Calculated properties

Q: What does DFT (PBEsol) give for monoclinic YAgSe₂ [P2/m, no. 10]?
A: The harmonic average of the effective mass of holes over crystal directions is 0.307 m₀, the polycrystalline shear modulus in the Voigt-Reuss-Hill approximation is 20.06 GPa, the modulus of elasticity (Hill average) is 53.34 GPa, the Voigt-Reuss-Hill Poisson ratio ν_VRH is 0.330 and the isotropic aggregate VP is 3.666 km s⁻¹.

Task: estimate the r2SCAN+rVV10 result for orthorhombic Bi₂GeO₅ [Cmc2₁, no. 36] ((001) plane strained biaxially by +3%).
Answer: volume 15.0 Å³ per atom
Measurements on unstrained Bi2GeO5 (Cmc21) find a volume of 14.46 Å³/atom (diffraction).

Task: estimate the hybrid DFT (HSE06) result for monoclinic TaSn₃S₅Te₃ [Pm, no. 6].
Answer: DOS near EF (about ±0.4 eV) 0.169 states/eV per atom

Q: What does rSCAN give for orthorhombic MoNi₃ [Pmmm, no. 47]?
A: The DOS near EF (about ±0.2 eV) is 0.973 states/eV per atom, the average vF is 3.076 10⁵ m/s and the energy difference ΔE with respect to the I4/mmm phase is 62.11 meV atom⁻¹.